Calculated properties

formula & symmetry & case & method & remark & result & expt. \\
\hline
cubic AsPdRu & F-43m, #216 & - & HSE06 & without LO-TO splitting & highest Γ-point phonon frequency 246 1/cm & - \\
monoclinic BeCd2S2Se2Zn & Pm, #6 & - & PBEsol & - & hole conductivity effective mass (directional harmonic mean) 0.360 m₀; isotropic shear modulus μ (Hill approximation) 25.23 GPa; Young's modulus (Voigt–Reuss–Hill average) 66.98 GPa; maximum zone-centre vibrational frequency of the computational cell 540.5 1/cm; mixing energy relative to CdZnSSe and CdBeSSe in the Pmn21 structure 5.957 meV/atom; polycrystalline Poisson's ratio ν (Hill average) 0.328 & - \\
AgSeO3 & P21/m & +4.5% biaxial strain in the (001) plane & HSE06 & without LO-TO splitting & highest Γ-point phonon frequency 899 1/cm & - \\
orthorhombic Al2Co & Cmcm, #63 & - & r2SCAN & - & near-Fermi-level density of states (DOS, window half-width ≈ 0.2 eV) 0.400 states/eV per atom; Drude ħω_p (rms average over x, y and z) 4.402 eV; ρ0λ averaged over transport directions 14.09 10⁻¹⁶ Ω m² & - \\
tetragonal PdV2 & P4/nmm, #129 & at 2 GPa & SCAN & - & near-Fermi-level density of states (DOS, window half-width ≈ 0.2 eV) 0.865 states/eV per atom & - \\
cubic Al4Ni3Pt & Im-3m, #229 & - & LDA & - & V/N 12 Å³ per atom & - \\
tetragonal Ba2RuS6Sr & I4/m, #87 & - & optB86b-vdW & - & near-Fermi-level density of states (DOS, window half-width ≈ 0.2 eV) 0.561 states/eV per atom; spin polarization near EF -15.63 %; maximum local spin moment 0.221 μ_B & - \\
Cs2AlBr5 & P4/mmm & - & PBEsol & - & V/N 37 Å³ per atom & - \\
orthorhombic CN2Si & Pmn21, #31 & - & r2SCAN & - & static dielectric constant ε0 8 & - \\
monoclinic BaGeP2S8 & C2/m, #12 & - & MACE-MPA-0 (machine-learned potential) & - & ΔEf -0.5 eV per atom & - \\
B2 RuV & - & - & SCAN & - & V/N 13 Å³ per atom & volume 13.50 Å³/atom (diffraction) \\
tetragonal BrCd2ClF4Rb2 & I4mm, #107 & - & WC & - & V/N 23 Å³ per atom & - \\
tetragonal CoTi2 & I4/mmm, #139 & - & PET-OMat-S (machine-learned potential) & - & softest optical mode frequency at q = 0 (negative if unstable) 179.7 1/cm & - \\
HgGa4Bi4Se & R3m & - & PBEsol & - & isotropic shear modulus μ (Hill approximation) 18.45 GPa; Young's modulus (Voigt–Reuss–Hill average) 48.34 GPa; C11 68.87 GPa; C12 30.71 GPa; C13 26.41 GPa; C33 76.20 GPa & - \\
tetragonal C2NbSi & I41/amd, #141 & - & HSE06 & doubtful: it includes the strain energy of another functional's geometry & ΔEf 0.2 eV per atom & - \\
cubic AgLi2Sn & Fm-3m, #225 & on the lattice of Rh2AgSn & LDA & - & near-Fermi-level density of states (DOS, window half-width ≈ 0.2 eV) 0.262 states/eV per atom; average vF 11.38 10⁵ m/s & - \\
orthorhombic O4PtSr2 & Cmmm, #65 & on the lattice of Ca2PtO4 & PBEsol & - & calculated band-gap energy 0.7 eV & - \\
PrFe2SiGe & Cmcm & - & PBEsol+SOC & - & near-Fermi-level density of states (DOS, window half-width ≈ 0.2 eV) 1.383 states/eV per atom; maximum local spin moment 1.782 μ_B; maximum absolute local orbital moment 1.276 μ_B & - \\
NaBiHf2O6 & R3 & +3% uniaxial strain along [11-20] & r2SCAN+D3(BJ)-ATM & - & average electronic part of the relative permittivity 4.599; static refractive index n(0) averaged over directions 2.145 & - \\
MgPb3Sn2Se6 & P3m1 & +3.6% shear strain between [11-20] and [1-100] & PBEsol & without LO-TO splitting & highest Γ-point phonon frequency 237 1/cm & - \\
rhombohedral CsI6In2La & R3, #146 & -0.8% biaxial strain in the (0001) plane & LDA (VWN) & - & calculated band-gap energy 2.0 eV & - \\
tetragonal CoCu2O2S2Sr2 & I4/mmm, #139 & - & PBEsol & - & cell length a 3.792 Å; cell length c 18.65 Å; ρ_calc 5.663 g/cm³; mean NN distance 2.258 Å & a = 3.991, c = 17.716 Å (298 K, time-of-flight neutron powder diffraction) \\
trigonal CGe3SnV3 & P3m1, #156 & on the lattice of SnSi3CGe3 & HSE06 & - & near-Fermi-level density of states (DOS, window half-width ≈ 0.2 eV) 0.279 states/eV per atom; spin polarization near EF 92.23 %; maximum local spin moment 1.823 μ_B & - \\
monoclinic MoTe6Ti2 & C2/m, #12 & - & HSE06 & doubtful: it includes the strain energy of another functional's geometry & ΔEf -0.6 eV per atom & - \\